First-principles data

Within r2SCAN meta-GGA, tetragonal CCaNi [P42/mmc] is found to have a calculated bandgap of 0.08 eV.
monoclinic Al2O9SiTi2 [C2/c] was studied in DD-RSH-CAM, where its calculated bandgap equals 5.91 eV.
trigonal Mg4STe3 [P3m1] was studied in HSE06 hybrid DFT, where its calculated bandgap equals 2.74 eV.
KBiTi2O6 [I4mm] was studied in HSE06 hybrid DFT, where its calculated bandgap equals 3.97 eV. When K0.5Bi0.5TiO3 (alloy, P4mm) is measured, the optical gap is 3.01 eV (ceramic, direct-gap Tauc plot, UV-visible Tauc plot).
Within HSE06 hybrid DFT, cubic BeSe4Zn3 [P-43m] is found to have a calculated bandgap of 2.99 eV.
hexagonal BrHMgO [P63mc] was studied in HSE06 hybrid DFT, where its calculated bandgap equals 4.09 eV.
Within HSE06 hybrid DFT, orthorhombic AgBi9Mg4Sr9 [Pmc21] is found to have a calculated bandgap of 0.61 eV.
Within DFT (PBEsol), tetragonal CaIn5Pb2 [P4/mmm] is found to have a calculated bandgap of 0.00 eV.
Within DD-r²SCANH with spin-orbit coupling, tetragonal AlInP2 [I-42d] is found to have a calculated bandgap of 2.52 eV. In experiments on Al0.5In0.5P (alloy, F-43m), the smallest direct gap is 2.69 eV (film, 5 K).
KCuS2 [P4/mbm] was studied in HSE06 hybrid DFT, where its calculated bandgap equals 1.53 eV.
hexagonal La4O13PbSi3 [P63] was studied in HSE06 hybrid DFT, where its calculated bandgap equals 5.87 eV.
Within HSE06 hybrid DFT, Cs2InSb2 [Pnma] is found to have a calculated bandgap of 1.26 eV.